In2SSe2 in C2/m, sheet, 2 layers by r2SCAN+D3(BJ) → electron effective mass m* 0.18 mₑ
Lu5Ir2 in C2/c by DFT-PBEsol → N(E) within ~0.4 eV of E_F 0.849 states/eV per atom
tetragonal magnesium silver tin telluride MgAg2SnTe4 in I-42m by WC (remark: doubtful: it includes the strain energy of another functional's geometry) → E_form -0.25 eV atom⁻¹
(100) orthorhombic yttrium copper selenide Y2CuSe surface in Cmcm, 7.7 Å film by vdW-DF3-opt1 (remark: doubtful: it includes the strain energy of another functional's geometry) → surface energy γ 1.37 J/m^2
tetragonal palladium silicide Pd8Si in I4/mmm by DFT-r2SCAN → mean atomic volume 14.6 Å³/atom
Al5InGa2Te2Se6 in Pm by rev-vdW-DF2 → E_form -0.56 eV atom⁻¹
tetragonal zirconium palladium silicide ZrPd2Si2 in I4/mmm, neutral missing silicon atom, 25-atom cell by DFT-r2SCAN → N(E) within ~0.4 eV of E_F 0.507 states/eV per atom
monoclinic VSn3SSe7 in Cm, freestanding sheet, 1 layer by rVV10 → workfunction 5.66 eV
orthorhombic Ta-Nb-Mo compound Ta6NbMo in Cmmm, neutral niobium-on-molybdenum antisite defect, 32-atom cell by DFT-r2SCAN → N(E) within ~0.4 eV of E_F 1.216 states/eV per atom
MnAl3 in P42/mnm, (100) surface, 12.4 Å film by DFT-r2SCAN → computed energy band gap 0.00 eV [expt.: bulk MnAl3 (phase not stated): band gap = 0 eV (metallic, no gap)]
wolframite-type ScNbO4, lithium replacing scandium, 1 in 8 by DD-r2SCANH → computed max. energy gap near E_F 2.907 eV, computed HOMO-LUMO energy gap ΔE_HL 2.731 eV, net magnetic moment of the simulation cell (spin only) 2 Bohr magnetons, largest local magnetic moment (spin contribution) 0.834 Bohr magnetons [expt.: undoped ScNbO4 (monoclinic wolframite-type, P2/c): band gap = 4.8 eV (powder, UV-vis diffuse reflectance)]
triclinic hafnium tantalum carbide Hf3Ta4C7 in P1, neutral missing carbon atom (site 5 of 7), 42-atom cell by DFT-r2SCAN → N(E) within ~0.4 eV of E_F 0.254 states/eV per atom
monoclinic strontium manganese fluoride SrMnF5 in C2/c, bromine replacing fluorine (site 1 of 3), 1 in 20 by r2SCAN+rVV10 (remark: not the ground state) → net magnetic moment of the simulation cell (spin only) 16 Bohr magnetons, largest local magnetic moment (spin contribution) 3.406 Bohr magnetons
orthorhombic vanadium ruthenium silicide V5Ru6Si in Cmmm, neutral missing vanadium atom (next to 8 Ru), 36-atom cell by HISS → N(E) within ~0.4 eV of E_F 0.555 states/eV per atom
monoclinic ordered In0.375Ga0.625P0.875Sb0.125 in Pm by DFT-r2SCAN → computed HOMO-LUMO energy gap ΔE_HL 0.000 eV
Rb2SnI6 in P21/c by DFT-PBEsol → E_form -1.08 eV atom⁻¹
(10-10) trigonal potassium bismuth sulfide KBiS2 surface in P-3m1, 3.5 Å film by MS1 → workfunction 5.01 eV
hexagonal Mn-Fe-Ni compound MnFe2Ni in P-6m2, neutral missing manganese atom, 36-atom cell by DFT-PBEsol (remark: doubtful) → N(E) within ~0.4 eV of E_F 1.271 states/eV per atom, spin polarization ratio near the Fermi energy -12.41 %, net magnetic moment of the simulation cell (spin only) 19.23 Bohr magnetons, largest local magnetic moment (spin contribution) 1.456 Bohr magnetons
YScGe2 in Pmc21, (010) surface, 5.6 Å film by DFT-PBEsol → N(E) within ~0.2 eV of E_F 0.965 states/eV per atom
tetragonal SrTiO3, fluorine replacing oxygen (6-fold site), 4.17% F by PBEsol+U (remark: doubtful: the moment doesn't fit the electron count, so bands are partly filled on this k-mesh) → net magnetic moment of the simulation cell (spin only) 0.639 Bohr magnetons, largest local magnetic moment (spin contribution) 0.118 Bohr magnetons
(010) monoclinic gadolinium niobium oxide GdNbO4 surface in C2/c, 16.5 Å film by DFT-r2SCAN → total magnetic moment per atom 1.17 μB/atom
monoclinic Mn-Fe-Sn compound Mn3Fe3Sn2 in Pm by DFT-PBEsol → total magnetic moment per atom 1.39 μB/atom
Zr2N in I41/amd, O substituting for N, 1 in 10 by DFT-PBEsol → N(E) within ~0.4 eV of E_F 0.455 states/eV per atom
tetragonal ordered In0.2Ga0.4Al0.4N in I4mm by DFT-r2SCAN → E_form -0.51 eV atom⁻¹
CsNbP2O8 in C2/m, neutral H interstitial, 36-atom cell, from the pure elements by DFT-HSE06 (remark: doubtful: it includes the strain energy of another functional's geometry) → formation energy 0.78 eV
orthorhombic strontium iron zirconium oxide SrFe2ZrO6 in Pmn21 by DFT-HSE06 (remark: not the ground state) → total magnetic moment per atom 1.00 μB/atom
(010) monoclinic silver mercury indium sulfide AgHg2InS4 surface in Cm, 8.2 Å film by DFT-HSE06 → computed minimum direct band gap 2.162 eV
LaZnAl in C2/m by r2SCAN+SOC → N(E) within ~0.4 eV of E_F 0.488 states/eV per atom
hexagonal iron germanide Fe2Ge in P-62m by PBEsol+DMFT → highest long-lived on-site d-electron moment in the paramagnetic (PM) phase 1.941 Bohr magnetons, largest equal-time local magnetic moment of any d shell 2.369 Bohr magnetons
cubic Nb-Mn compound NbMn in Pm-3m by DFT-r2SCAN → mean atomic volume 14.2 Å³/atom
(11-20) trigonal Mo-Ru-Ni compound Mo2Ru3Ni surface in P3m1, 8.1 Å film by DFT-r2SCAN → surface energy γ 2.79 J/m^2
Pt2Pd3Zn2 in C2/m, (100) surface, 4.4 Å film by DFT-HSE06 → N(E) within ~0.2 eV of E_F 0.501 states/eV per atom